Simulation summary

| crystal | space group | case | functional | remark | result | experimental value |
|---|---|---|---|---|---|---|
| ordered Si₀.₅Ge₀.₅ | Imm2, orthorhombic | - | DFT (PBE) | - | volume 21.9 Å³/atom | - |
| Ir₂Al₉ intermetallic | P2₁/c, monoclinic | - | DFT (PBE) | - | lattice constant a 6.395 Å; lattice constant b 6.472 Å; lattice constant c 8.764 Å; density 5.766 g/cm³; mean distance to the nearest neighbour 2.539 Å; β of the conventional cell 94.99 ° | a = 6.378 Å (X-ray diffraction, on the paper's own axes) |
| ordered In₀.₂₅Ga₀.₇₅Sb₀.₇₅As₀.₂₅ | Cm, monoclinic | - | DFT (PBEsol) | - | density 5.577 g/cm³; mean distance to the nearest neighbour 2.581 Å; lattice constant a 14.31 Å; lattice constant b 4.312 Å; lattice constant c 7.492 Å; β of the conventional cell 100.1 ° | - |
| ordered In₀.₅Ga₀.₅P₀.₅As₀.₅ | P3m1, trigonal | ε_biax = +2.4% in the (0001) plane, all other strains zero | DFT-LDA | without LO-TO splitting | top optical phonon 314 cm-1 | - |
| In | Im-3m | - | SevenNet-0 (machine-learned potential) | - | elastic constant C11 25.70 GPa; elastic constant C12 30.58 GPa; elastic constant C44 0.66 GPa | - |
| Mn₃Fe₃Sn₂ intermetallic | P4mm, tetragonal | - | DFT (PBEsol) | - | energy of formation 0.10 eV/atom | - |
| scheelite GeO₄Th | - | biaxially strained by -1.5% in the (001) plane | DFT (PBEsol) | - | theoretical band gap 4.18 eV | - |
| lead zirconium ruthenium oxide Pb₂ZrRuO₆ | Fm3̄m, cubic | P = 8 GPa | hybrid DFT (HSE06) | - | largest spin moment on one atom 1.140 μB | - |
| indium copper oxide InCu₇O₄ | C2/m, monoclinic | +1% [001] uniaxial strain, lateral dimensions fixed | DFT (PBE) | - | mean electron mass 0.22 m_e | - |
| ordered Na₀.₅Li₀.₅BiO₃ | R3, rhombohedral | - | MACE-MPA-0 (machine-learned potential) | without LO-TO splitting | top optical phonon 561 cm-1 | - |
| titanium tantalum silicide TiTaSi₄ | F222, orthorhombic | +4.5% [100] uniaxial strain, lateral dimensions fixed | DFT (PBEsol) | - | theoretical band gap 0.00 eV | - |
| hafnium titanium vanadium nitride Hf₂TiVN₄ | P4mm, tetragonal | - | PET-OMat-S (machine-learned potential) | - | shear modulus (Hill average) 133.5 GPa; Young's modulus (Hill average) 339.2 GPa; elastic constant C11 447.7 GPa; elastic constant C12 206.1 GPa; elastic constant C13 113.1 GPa; elastic constant C33 461.1 GPa | - |
| magnesium copper oxide MgCu₃O₄ | Cm, monoclinic | P = 5 GPa | DFT (PBEsol) | - | volume 11.0 Å³/atom | - |
| PtFe3 | P4/mmm | - | DFT (PBEsol) | - | density of states within about 0.2 eV of the Fermi level 0.938 states/eV per atom; mean Fermi velocity 2.601 10⁵ m/s; spin polarisation near the Fermi level -58.02 %; largest spin moment on one atom 2.781 μB | PtFe3 (ordered fcc, Pm-3m): ordered moment = 2.7 μB (for Fe) |
| ordered Sc₀.₆Al₀.₄N | C2/m, monoclinic | - | PET-OMAD-S (machine-learned potential) | - | shear modulus (Hill average) 156.9 GPa; Young's modulus (Hill average) 378.1 GPa; Poisson's ratio (Hill average) 0.204; longitudinal speed of sound in a polycrystal 9.953 km/s; transverse speed of sound in a polycrystal 6.066 km/s; elastic Debye temperature 923.5 K | - |
| Al₂As₂InP | I4̄m2, tetragonal | P = 0.5 GPa | DFT (r2SCAN) | - | theoretical smallest direct gap 1.727 eV | - |
| cesium rubidium oxide CsRbO | F4̄3m, cubic | biaxially strained by -0.5% in the (001) plane | DFT (PBE) | - | theoretical band gap 1.46 eV | - |
| GeN₂OSi | P2₁, monoclinic | biaxially strained by -0.75% in the (010) plane | HSE06@PBE | - | theoretical band gap 5.44 eV | - |
| Y2HfGeO7 | Cm | at 10 GPa | DFT (r2SCAN) | - | mean electron mass 0.61 m_e | - |
| aluminum phosphide AlP | F4̄3m, cubic | using the AlAs cell parameters | PBE+D3(BJ) | - | shear modulus (Hill average) 44.41 GPa; Young's modulus (Hill average) 102.7 GPa; elastic constant C11 93.25 GPa; elastic constant C12 28.20 GPa; elastic constant C44 54.72 GPa | - |
| lanthanum lutetium aluminum oxide La₂LuAl₃O₉ | Cmmm, orthorhombic | - | DFT (r2SCAN) | - | theoretical band gap 3.84 eV | - |
| Ge₃Hf₃N₈ | P6̄, hexagonal | biaxially strained by -2% in the (0001) plane | WC | - | theoretical band gap 1.37 eV | - |
| 2H-AsGa | - | - | DFT (PBEsol) | - | lowest optical phonon at the zone centre (negative if imaginary) 53.11 cm⁻¹ | - |
| ordered TiCl₁.₅Br₁.₅ | - | 2D slab | DFT (r2SCAN) | - | largest spin moment on one atom 0.766 μB | - |
| yttrium scandium indium nitride YSc₂In₂N₅ | I4/mmm, tetragonal | - | DFT-LDA | doubtful: it includes the strain energy of another functional's geometry | energy relative to the I4mm order -9.971 meV/atom | - |
| InSb2AlN4 | P-4m2 | - | DFT (PBEsol) | - | density of states within about 0.2 eV of the Fermi level 0.351 states/eV per atom | - |
| Hf | Fm-3m | - | AM05 | - | elastic constant C44 69.63 GPa; Poisson's ratio (Hill average) 0.305; longitudinal speed of sound in a polycrystal 3.553 km/s; transverse speed of sound in a polycrystal 1.882 km/s; elastic Debye temperature 224.9 K | Hf (P63/mmc): Poisson's ratio = 0.26 (293 K), longitudinal speed of sound = 3840 m/s (polycrystal); Hf (hcp (α), P63/mmc): Debye temperature = 256 K (0 K); Hf (hcp, P63/mmc): transverse speed of sound = 2000 m/s |
| Mg4Sb2O9 | P-3c1 | - | DFT (PBE) | - | mean electron mass 0.34 m_e | - |
| manganese nickel germanide Mn₃Ni₃Ge₂ | R3̄m, rhombohedral | - | SevenNet-l3i5 (machine-learned potential) | - | lowest optical phonon at the zone centre (negative if imaginary) 92.54 cm⁻¹ | - |
| PbI2 | P42/mnm | - | DFT (PBE) | - | density 5.324 g/cm³; mean distance to the nearest neighbour 3.256 Å; lattice constant a 7.692 Å; lattice constant c 4.861 Å; mean distance from the Pb site to its 6 nearest neighbours 3.261 Å | PbI2 (2H, P-3m1): density = 6.16 g/cm³ |
| ordered TiS₁.₇₅Se₀.₂₅ | R3m, rhombohedral | - | PET-OMAD-S (machine-learned potential) | - | bulk modulus 49 GPa | - |
| ordered Mo₀.₅W₀.₅Co₂ | P6̄m2, hexagonal | - | PET-OMat-S (machine-learned potential) | - | elastic constant C44 92.74 GPa; Poisson's ratio (Hill average) 0.284; longitudinal speed of sound in a polycrystal 5.462 km/s; transverse speed of sound in a polycrystal 2.999 km/s; elastic Debye temperature 434.6 K | - |